First-principles data

## rocksalt calcium monosulfide, 1 GPa
LDA results
remark: without LO-TO splitting
top optical phonon: 250 cm-1
experiment: CaS (Fm-3m) at ambient pressure: highest zone-centre phonon = 229 cm⁻¹ (single crystal, infrared reflection)